| Crystal | Space group | System | Method | Remark | Result | experiment |
|---|---|---|---|---|---|---|
| O2 Ti1(001) surface | No. 62 | 18.1-Å-thick slab | SCAN | doubtful: it includes the strain energy of another functional's geometry | surface energy per unit area 0.88 J m⁻² | O2 Ti1 (rutile, P42/mnm): mean surface energy = 2.2 J/m² (surface enthalpy) |
| S4 Se4 Sn3 Ta1 | No. 10 | - | HSE06+D3(BJ) | - | density of states N(E) averaged over approximately EF ± 0.4 eV 0.139 states/eV per atom | - |
| MgZrNi2Bi2 | I-42d | (110) surface, 4.4 Å film | vdW-DF3-opt2 | doubtful: it includes the strain energy of another functional's geometry | surface energy per unit area 1.17 J m⁻² | - |
| Hf3Rh3Ni2B | P-62m | neutral Hf-on-Rh antisite, 27-atom cell | r²SCAN+rVV10 | - | density of states N(E) averaged over approximately EF ± 0.4 eV 0.398 states/eV per atom | - |
| Ir1 P1 Te1 | No. 198 | - | PET-OMAD-S (machine-learned potential) | without LO-TO splitting | ω_max(Γ) 371 1/cm | - |
| ordered AlAs0.5Sb0.5 | No. 166 | - | PBEsol | - | theoretical bandgap 0.00 eV | - |
| N1 Zr2(101) surface | No. 141 | 8.1-Å-thick slab | HSE06 | - | density of states N(E) averaged over approximately EF ± 0.2 eV 0.737 states/eV per atom | - |
| Ge3 Se1 Sn2 Te4 | No. 8 | - | rVV10 | - | theoretical largest gap near EF 0.540 eV; theoretical HOMO-LUMO energy gap ΔEHL 0.540 eV | - |
| monoclinic Cu2SiS3 | - | Cr substitutional on Cu (Cr_Cu) (site 1 of 2), doped with 8.33% chromium | LDA | - | theoretical largest gap near EF 0.249 eV; theoretical HOMO-LUMO energy gap ΔEHL 0.249 eV | undoped Cu2SiS3 (Cc): band gap = 2.56 eV (powder) |
| Ba1 Ca1 Ga2 Si2 | No. 194 | neutral vacancy on the Ba sublattice (V_Ba), relative to the pure elements, supercell of 36 atoms | PBEsol | - | formation energy E_f 2.80 eV | - |
| Al1 Y4 Zn3 | No. 47 | neutral C interstitial (C_i), relative to the pure elements, supercell of 32 atoms | SG4 | doubtful: it includes the strain energy of another functional's geometry | formation energy E_f -0.12 eV | - |
| Al5 As1 P1 Sb3(11-20) surface | No. 160 | 6.3-Å-thick slab | HSE12 | - | E_vac − E_CBM 4.76 eV | - |
| Ti2RuRh | Fm-3m | (110) surface, 6.5 Å film | r²SCAN | doubtful | density of states N(E) averaged over approximately EF ± 0.2 eV 0.676 states/eV per atom | - |
| HgPo | Fm-3m | - | PBEsol+SOC | - | density of states N(E) averaged over approximately EF ± 0.4 eV 0.528 states/eV per atom | - |
| shandite Ni3Pb2S2 | - | Ga substitutional on Ni (Ga_Ni), substitution level 1/12 | r²SCAN+rVV10 | doubtful | substitution energy E_sub 1.23 eV | - |
| Ge2 Si3 Sn1 | No. 6 | neutral vacancy on the Ge sublattice (V_Ge) (next to 1 Si and 3 Sn), 24-atom host supercell | r²SCAN | - | mean outward relaxation of the nearest neighbours around the defect -0.237 Å; displacement d_max of the most displaced host atom 0.385 Å | - |